Crystal	Symmetry	Theory	Shear modulus [GPa]	Tensile modulus [GPa]	measured
Mg11Zn4TiS16 (magnesium zinc titanium sulfide)	Fmm2, no. 42	r2SCAN	53	130	-
Li2CuSbS4	I-42m	r2SCAN	20	52	-
intermetallic Ti6NiPd	F4132, no. 210	r2SCAN	43	116	-
Hg2SnSe4 (mercury tin selenide)	I-4, no. 82	r²SCAN+rVV10	16	41	-
Hf2BO	R-3m, no. 166	r2SCAN	114	285	-
GaMgSrLiSe4	I-4, no. 82	r2SCAN	20	51	-
AgMnS2 (silver manganese sulfide)	I-42d, no. 122	r2SCAN	10	29	-
Pt2Si	I4/mmm	r2SCAN	75	203	-
TlHg2Ca4KC16	C2/m, no. 12	r²SCAN+rVV10	58	143	-
Au12As (gold arsenide)	R-3, no. 148	r2SCAN	16	46	-
AlB2-type TiB2	P6/mmm	PBEsol	270	606	shear modulus = 262.6 GPa (single crystal, 300 K, rectangular parallelepiped resonance), Young's modulus = 560 GPa (ceramic, >95% dense)
Sr2IrO4 (distrontium iridium tetroxide)	I41/acd, no. 142	r2SCAN	51	137	-
intermetallic Rh2NbAl	P4/mmm, no. 123	r2SCAN	114	293	-
WTi4Ge5Sb5	P4/nmm, no. 129	r2SCAN	88	211	-
Mo2Ir2N (molybdenum iridium nitride)	P63/mmc, no. 194	r2SCAN	181	460	-
CaNdAlTiO6	Pc	r2SCAN	114	286	-
Ni3InN	Cmcm	r2SCAN	59	156	-
Ir2GeSi	P21/c	r2SCAN	87	229	-
Ni16GaSi31	I-43m	LDA	56	152	-
USc6C6 (uranium scandium carbide)	P1, no. 1	r2SCAN	87	213	-
Sn3O4 (tritin tetroxide)	Pbcn, no. 60	r²SCAN+rVV10	34	80	-
FeReO5 (iron rhenium oxide)	C2/c, no. 15	r²SCAN+U+rVV10	17	43	-
Li2MgNi3O8	R-3m	r2SCAN	71	178	-
Ca3MoO6 (calcium molybdenum oxide)	R-3, no. 148	r2SCAN	51	135	-